DFT results

TiSi2C3 (I-4m2), +1% biaxial strain in the (001) plane by PBEsol → unit-cell edge length a 3.175 Å, lattice parameter c 13.47 Å, mass density 3.426 g/cm³, average nearest-neighbor distance 1.922 Å, min. Si–1NN distance 1.898 Å, maximum distance from Si to its first-shell neighbors 1.921 Å
Au2Bi (Fd-3m) by PET-OMAD-S (machine-learned potential) → bulk modulus 120 GPa
C15 Laves phase V2Ta, under 6 GPa pressure by SevenNet-l3i5 (machine-learned potential) → atomic volume 14.7 Å^3/atom; vs observed: V2Ta (Fd-3m) at ambient pressure: volume = 15.29 Å³/atom (diffraction)
2H-SnS2 (P-3m1) by LDA → calculated minimum direct energy gap 1.424 eV; vs observed: smallest direct gap = 2.88 eV (CdI2 type, single crystal, forbidden direct transitions, optical absorption)
NaCl-type BaTe, -1.5% uniaxial strain parallel to [110] by LDA → atomic volume 40.3 Å^3/atom; vs observed: unstrained BaTe (Fm-3m): volume = 42.62 Å³/atom (diffraction)
Rb2CsCl3 (P-3m1, no. 164) by PBEsol → bulk modulus 19 GPa
anti-rutile Ti2N, biaxially strained by +3.6% in the (001) plane by PBE → average DOS within approximately ±0.2 eV of the Fermi level 0.519 states/eV per atom, strain-induced change in total energy 39.94 meV/atom, mean in-plane normal stress in the tension-positive convention 13.47 GPa
sphalerite (ZnS) by PBEsol → unit-cell edge length a 5.358 Å, mass density 4.207 g/cm³, average nearest-neighbor distance 2.320 Å, average distance from S to its 4 nearest neighbors 2.320 Å; vs observed: a = 5.409 Å (zincblende, pure end member of linear composition fit), density = 4.088 g/cm³ (sphalerite, at STP)